Computed values

Calculations on Sn_Nb in niobium carbide (Nb₂C) in P-3m1 (on 1 of 18 sublattice sites) with optB86b-vdW yield a density of states within about 0.4 eV of the Fermi level of 0.464 states/eV per atom.

Calculations on Ni_Mo (site 1 of 2) in β′-MoO₃ in P2₁/c (on 1 of 8 sublattice sites) with HSE06 (remark: doubtful: it includes the strain energy of another functional's geometry) yield a substitution energy of 9.5 eV.

With OFR2, we obtain for palladium gold tin antimonide (PdAuSnSb) in P3m1 a density of states within about 0.2 eV of the Fermi level of 0.399 states/eV per atom and a mean Fermi velocity of 8.557 10⁵ m/s.

Calculations on the (11-20) surface of Rb2NaAs in P63/mmc (10.8 Å film) with PBEsol yield a calculated band gap of 0.2 eV.

With PBEsol, we obtain for hafnium nitride (Hf₃N) in P6₃22 a volume of 17 Å³/atom.

With PET-OMAD-S (machine-learned potential), we obtain for the Nb-Ga compound Nb₅Ga₃ in I4/mcm a formation energy of -0.4 eV/atom. Experiment gives Nb5Ga3 (I4/mcm) a formation enthalpy of -212 kJ/mol (powder, high-temperature direct synthesis calorimetry).

With LDA, we obtain for the Ru-Pd-Ga compound RuPdGa₂ in Fm-3m a density of states within about 0.4 eV of the Fermi level of 0.449 states/eV per atom.

With r²SCAN+D3(BJ)-ATM, we obtain for V_S⁰ (next to 4 Cd and 2 Sn) in Cd₇SnS₂Se₆ in P1 (32-site supercell, all Δμ = 0 relative to the elemental phases) (remark: doubtful: it includes the strain energy of another functional's geometry) a formation energy of 2.6 eV.

With r²SCAN, we obtain for Ca substituting for Ba in cubic BaF2 in Fm-3m (1 in 8) a lattice constant a of 6.107 Å, a mean distance from the doped site to its 8 nearest neighbours of 2.487 Å and a change in volume per atom of -4.163 %.

With HSE06, we obtain for the (001) face of Yb-Ni-Ga compound YbNiGa in Pnma (slab thickness = 11.0 Å) a density of states within about 0.2 eV of the Fermi level of 0.491 states/eV per atom.

Calculations on Pt_Ca⁰ in Sr-Ca-Pt-Pd compound SrCa₂Pt₈Pd in C2/m (36 atoms per supercell) with HSE06 yield a density of states within about 0.4 eV of the Fermi level of 0.481 states/eV per atom.

With AM05, we obtain for yttrium lutetium tungsten nitride (YLu₃W₄N₁₂) in C2 (remark: doubtful: it includes the strain energy of another functional's geometry) an energy of mixing from YWN3 and LuWN3 in the C2/c structure of 5.407 meV/atom.